First-principles data

DFT-PBE predicts that Zr2Co2In (space group P4/mbm) has a computed gap between filled and empty bands at the mesh's k-points, which can be wider than the band gap (0 if under 0.1 eV) of 0.00 eV.
DFT-PBEsol gives CsCl-type RhY an elastic constant C44 of 40.97 GPa, a Poisson's ratio (Hill average) of 0.361, a longitudinal speed of sound in a polycrystal of 4.568 km/s, a transverse speed of sound in a polycrystal of 2.133 km/s and an elastic Debye temperature of 266.4 K.
DFT-PBE predicts that W3MoB8 (space group P3m1) (-1.6% uniaxial strain along [0001]) has a volume of 9.2 Å³ per atom.
PBE+D3(BJ) predicts that BiSbS₃ (space group R3m) (+1.5% uniaxial strain along [1-100]) has a volume of 24.6 Å³ per atom.
DFT-PBEsol gives NiTiSi (space group F-43m) an energy of formation of -0.82 eV per atom.
WC gives RuBiO₃ (space group P4mm) a density of states within about 0.2 eV of the Fermi level of 0.510 states/eV per atom.
PBE+U predicts that Li2TaSbO6 (space group R-3) has a computed smallest direct gap of 3.335 eV.
RPBE gives MoSi2-type CuHf₂ (-1.2% uniaxial strain along [001]) a density of states within about 0.2 eV of the Fermi level of 0.501 states/eV per atom and a mean Fermi velocity of 4.009 10⁵ m/s.
DFT-PBEsol predicts that AlIn₂Sb₃ (space group C222₁) has a density of 5.263 g/cm³, a mean distance to the nearest neighbour of 2.724 Å, a lattice constant a of 6.401 Å, a lattice constant b of 19.16 Å and a lattice constant c of 6.399 Å.
PBE+U gives CaFeNbO5 (space group Cc) an energy of formation of -2.76 eV per atom.
DFT-PBE gives rock-salt TiN (space group Fm-3m) (-0.8% uniaxial strain along [001]) a computed band gap of 0.00 eV. Experiment gives unstrained TiN (rock-salt (B1), Fm-3m) a band gap of 0 eV (a metal, no gap).
SevenNet-0 (machine-learned potential) gives Co₂Br₃I (space group P-6m2) an energy of formation of -0.13 eV per atom.
MACE-MPA-0+D3(BJ) (machine-learned potential) predicts that YScAl2O6 (space group P-3m1) has a shear modulus (Hill average) of 88.50 GPa, a Young's modulus (Hill average) of 228.4 GPa, an elastic constant C11 of 264.2 GPa, an elastic constant C12 of 130.8 GPa, an elastic constant C13 of 142.9 GPa and an elastic constant C33 of 272.7 GPa.
DFT-PBEsol predicts that zinc-blende cadmium sulfide (space group F-43m) (-0.75% biaxial strain in the (110) plane) has a mean electron mass of 0.11 electron masses. In the lab, unstrained CdS (wurtzite, zincblende) shows an electron mass of 0.21 m_e (300 K).
DFT-PBE predicts that SrAl2HfO6 (space group Imm2) (-1.6% biaxial strain in the (001) plane) has a lattice constant a of 5.291 Å, a lattice constant b of 7.389 Å, a lattice constant c of 5.297 Å, a density of 6.673 g/cm³, a mean distance to the nearest neighbour of 1.958 Å and a shortest distance from Sr to its first shell of neighbours of 2.313 Å.
hybrid DFT (HSE06) predicts that InYSc₄N₆ (space group Pm) has a computed band gap of 1.56 eV.
DFT (LDA) predicts that B1 yttrium nitride (-4.5% uniaxial strain along [110]) has a volume of 13.6 Å³ per atom. In experiments on unstrained YN (Fm-3m), the volume is 14.65 Å³/atom (diffraction).
DFT (r2SCAN) predicts that Mg3Sb2 (space group P-3m1) (-1% biaxial strain in the (11-20) plane) (remark: without LO-TO splitting) has a top optical phonon of 254 cm⁻¹.
DFT-PBE gives IrPdSi2 (space group Pmn21) (-3% biaxial strain in the (001) plane) a volume of 14.3 Å³ per atom.
MACE-MPA-0 (machine-learned potential) predicts that nickel (space group I4/mmm) has a volume of 10.9 Å³ per atom. Experiment gives Ni (Fm-3m) a volume of 10.94 Å³/atom (diffraction).
DFT (LDA) gives Sc₂ZnO₄ spinel a mean electron mass of 0.45 electron masses.
DFT-PBEsol predicts that Co₆ZrGe₆ (space group P6/mmm) (+1.6% biaxial strain in the (11-20) plane) has a density of states within about 0.4 eV of the Fermi level of 0.734 states/eV per atom.
rSCAN predicts that LaAlH6 (space group R-3m) (+1% biaxial strain in the (0001) plane, other dimensions held) has an energy relative to the unstrained cell of 0.273 meV/atom and a mean in-plane stress, positive in tension of 1.590 GPa.
DFT-PBE gives Ge₃Si₃N₈ (space group Imm2) (-3% uniaxial strain along [100]) a longest distance from Ge to its first shell of neighbours of 2.030 Å and a mean transverse strain of 0.528 %.
DFT-PBEsol predicts that CoTiSi (space group Pnma) (+1.2% shear strain between [100] and [010]) has a mean distance to the nearest neighbour of 2.363 Å, a shortest distance from Co to its first shell of neighbours of 2.258 Å and a longest distance from Co to its first shell of neighbours of 2.320 Å.
PBE0@PBE predicts that TaNbO5 (space group Pmm2) has a computed smallest direct gap of 5.220 eV.
DFT-PBEsol gives MoW₃Si₈ (space group C2/m) (at 10 GPa) a density of states within about 0.4 eV of the Fermi level of 0.115 states/eV per atom.
hybrid DFT (HSE06) gives Zn₂YLaCs₂Te₆ (space group C2/m) a computed band gap of 2.29 eV.
DFT-PBEsol predicts that NiCo₂Pd (space group P2₁/m) (-1% biaxial strain in the (100) plane) has a density of states within about 0.2 eV of the Fermi level of 0.944 states/eV per atom, a spin polarisation near the Fermi level of -66.29 %, a largest spin moment on one atom of 1.729 μB, an energy relative to the unstrained cell of 3.039 meV/atom and a mean in-plane stress, positive in tension of -4.065 GPa.
CHGNet 0.3.0 (machine-learned potential) gives Y₃LaO₆ (space group R3) (-1.5% biaxial strain in the (0001) plane) an energy relative to the unstrained cell of 4.507 meV/atom and a mean in-plane stress, positive in tension of -3.110 GPa.
DFT-PBEsol gives LiCdCoF6 (space group P-31c) (spins ferromagnetic) a largest spin moment on one atom of 3.056 μB.
DFT-PBE gives CdCuO2 (space group R3m) a density of 6.068 g/cm³, a mean distance to the nearest neighbour of 2.039 Å, a lattice constant a of 3.407 Å, a lattice constant c of 16.98 Å and a mean distance from the Cu site to its 4 nearest neighbours of 2.016 Å.